Simulation summary

Crystal & Space group & Case & Functional & Remark & Result & experimental value \\
\hline
Be15 Cu2 Zr2 & R-3m & - & r²SCAN & - & formation energy -0.25 eV/atom & - \\
α-lithia & - & - & r2SCAN+rVV10 & - & formation energy -2.01 eV/atom & formation enthalpy = -597.9 kJ/mol (cubic, 298.15 K) \\
Ag3 Cs1 Dy2 Te5 & Cmcm & - & HSE06 & 4f levels left out & calculated band gap 1.63 eV & - \\
Mg1 Se2 Zn1 & P-4m2 & - & HSE06 & - & calculated band gap 2.94 eV & - \\
Ti5Al2C3 & R-3m & - & r²SCAN & - & shear modulus 131.6 GPa; Young's modulus 309 GPa & - \\
Ca3 P1 Sb1 & Pm-3m & - & r²SCAN & - & formation energy -1.17 eV/atom & - \\
rock-salt ScAs & Fm-3m & - & G₀W₀@HSE06 with spin-orbit coupling & - & inversion energy by G0W0 (negative if inverted) 0.69 eV; margin of the class by G0W0 0.69 eV & - \\
TbFeCl & R-3m & - & r²SCAN & - & volume 22.8 Å³/atom & - \\
Co4 Ga3 Ge1 & Im-3m & - & r²SCAN & - & formation energy -0.12 eV/atom & - \\
Al1 Sc1 Zn1 & P6$_3$/mmc & - & r²SCAN & - & shear modulus 68.6 GPa; Young's modulus 163 GPa & - \\
Mn1 O7 Te1 V2 & P-1 & - & PBEsol+DMFT at 600 K, paramagnetic & - & largest instantaneous local moment along one axis by DMFT 4.81 μB; paramagnet's largest lasting local moment along one axis by DMFT 4.79 μB; gap of the paramagnet by DMFT 1.14 eV & - \\
Li2 P2 Sr1 & I4/mmm & - & HSEsol & - & calculated least direct gap 1.23 eV; calculated band gap with spin-orbit coupling 0.54 eV; density 3.03 g/cm³; energy above competing phases -16 meV/atom & - \\
Rb$_3$AsS$_4$ (rubidium tetrathioarsenate) & I-43m & (411) facet & r²SCAN & may be polar & surface energy 0.33 J/m2 & - \\
SrCuZn2Ge & I4mm & - & r²SCAN & - & density 6.16 g/cm³; cohesive energy 2.83 eV/atom; states at Fermi level 0.309 per eV per atom & - \\
SnV2O7 & Pa-3 & - & r²SCAN & - & volume 16.9 Å³/atom & - \\
In1 Zr3 & Pm-3m & - & r²SCAN & - & shear modulus 55 GPa; Young's modulus 140 GPa & - \\
Hf2 Zn1 & I4/mmm & - & r²SCAN & - & volume 19.4 Å³/atom & - \\
Li4 Nb2 Ni3 O16 Ti3 & Cm & - & r2SCAN+U & - & calculated band gap 2.57 eV & - \\
Eu2Ni2Ir & Immm & - & r²SCAN & - & formation energy -0.32 eV/atom & - \\
Co1 O4 Te1 & P2$_1$/c & - & r²SCAN & - & magnetic moment 0.00 μB/atom & - \\
C6 Hf1 Nb5 & C2/m & - & r²SCAN & - & volume 11.4 Å³/atom & - \\
Sc2TiN3 & C2/m & (10-1) surface & r²SCAN & - & work function 2.39 eV & - \\
inverse Heusler Fe$_2$CoSi & - & - & r²SCAN & - & magnetic moment 1.31 μB/atom & saturation moment per atom = 1.248 μB (inverse Heusler Xa (Hg2CuTi type)) \\
La2Pd3P4 & P-4m2 & - & r²SCAN & - & shear modulus 57 GPa; Young's modulus 147 GPa & - \\
Ta6Si5 & Ibam & - & r²SCAN & - & volume 15.5 Å³/atom & - \\
orthorhombic Ca2Si & Pnma & - & r²SCAN & - & formation energy -0.55 eV/atom & formation enthalpy = -168 kJ/mol (powder, 298 K, Knudsen effusion mass spectrometry and microbalance) \\
Fe1 Ni5 & C2/m & (310) facet & r²SCAN & - & surface energy 2.16 J/m2 & - \\
In2 Ni3 S2 & R-3m & - & PBEsol+DMFT at 600 K with a fixed double counting, paramagnetic & - & paramagnet's gap by DMFT 0.0 eV; mass enhancement by DMFT 1.30; electronic heat capacity coefficient γ by DMFT, per formula unit 7.1 mJ/(mol K²); largest instantaneous local moment along one axis by DMFT 0.98 μB; paramagnet's largest lasting local moment along one axis by DMFT 0.10 μB & - \\
Ag1 Cd2 Li6 & R-3m & - & r²SCAN & - & volume 17.4 Å³/atom & - \\
Bi5 Cu2 O12 & C2/m & - & r²SCAN & - & magnetic moment 0.26 μB/atom & - \\
farringtonite (trimagnesium phosphate) & - & (13-1) facet & r²SCAN & - & surface energy 0.97 J/m2 & - \\
In4 O7 Sn1 & Pmn2$_1$ & - & r²SCAN & - & formation energy -1.58 eV/atom & - \\